We ran SevenNet-l3i5 (machine-learned potential) on a (10-10)-oriented surface of trigonal Ni2Ge3 [P-3m1] (7.0 Å film) and found that its specific surface energy is 0.8 J m-2.

We ran HSE06@PBE on a Sb dopant on a Ge site (Sb_Ge) in tetragonal GeCS4 [I-4] (1 in 5) and found that its calculated maximum gap around the Fermi energy is 1.142 eV, its calculated gap between the highest occupied and lowest unoccupied levels is 0.703 eV, its total spin magnetic moment of the cell is 1 μ_B and its maximum local spin moment is 0.110 μ_B.

We ran GGA-PBEsol on a (100)-oriented surface of orthorhombic HfO2 [Pca21] (7.8 Å film) and found that its ionization potential (IP) is 7.2 eV.

When hexagonal HfOs2 [P63/mmc] is calculated with GGA-PBE, the DOS within ~0.4 eV of EF is 0.895 states/eV per atom.

When a freestanding sheet of ordered PtSe1.5S0.5 is calculated with GGA-PBE (remark: doubtful), the ionization potential (IP) is 5.9 eV.

In experiments on GeSe (Pnma), a = 10.818, b = 3.833, c = 4.388 Å (powder XRD, on the paper's own axes) and the density is 5.6 g/cm³ (orthorhombic, 298 K). We ran rev-vdW-DF2 on orthorhombic GeSe and found that its a is 11.07 Å, its b lattice parameter is 3.898 Å, its lattice parameter c is 4.372 Å, its ρ is 5.336 g/cm³, its mean NN distance is 2.584 Å and its average layer spacing d_avg is 5.537 Å.

We ran r²SCAN on L10 NiCu (remark: doubtful: it includes the strain energy of another functional's geometry) and found that its formation energy is 0.1 eV per atom.

In the lab, SiO2 (phase not stated) shows an electron affinity of 0.9 eV. When a (100)-oriented surface of cristobalite SiO2 [P41212] (7.5 Å film) is calculated with SCAN, the CBM depth below vacuum is 2.2 eV.